## cubic CuS [Fm$\bar{3}$m]
GGA-PBEsol results
crystallographic density D$_x$: 5.741 g/cm³
mean nearest-neighbour (NN) spacing: 2.400 Å
unit-cell edge length a: 4.800 Å
shortest Cu nearest-neighbor distance: 2.400 Å
expt.: CuS (covellite, P63/mmc): density 4.7 g/cm³

## tetragonal ordered Cd$_{0.5}$Zn$_{0.5}$Te [P$\bar{4}$m2], +1.2% (110) biaxial strain
bond-order (force field) results
lowest zone-centre optic mode frequency (negative when imaginary): 87.06 cm⁻¹

## NaLiZnS2 [I-4m2]
HSE06@PBE results
calculated smallest direct gap: 3.207 eV
expt.: NaLiZnS2 (alloy, P-3m1): band gap 3.41 eV (UV-Vis transmission)

## tetragonal NbInS$_4$ [I$\bar{4}$]
PBE+D3(BJ) results
electron band mass: 0.56 m_e

## zinc-blende InP [F$\bar{4}$3m], shear strain of +3.6% between the [110] and [001] directions
Vashishta (force field) results
remark: without LO-TO splitting
maximum zone-center phonon frequency (no LO-TO splitting): 323 cm⁻¹
expt.: unstrained InP (zincblende, F-43m): highest zone-centre phonon 308.2 cm⁻¹ (4.2 K, quoted from earlier work)

## LiAuGa2 [Fm-3m]
GGA-PBEsol results
remark: without LO-TO splitting
maximum zone-center phonon frequency (no LO-TO splitting): 297 cm⁻¹

## orthorhombic ordered W$_{0.5}$Mo$_{0.5}$S$_2$ [Pmma], at a pressure of 4 GPa
PBE+D3(BJ) results
average volume per atom: 16.4 Å3/atom

## rhombohedral ZrZnO$_3$ [R3c]
GGA-PBE results
average volume per atom: 11.9 Å3/atom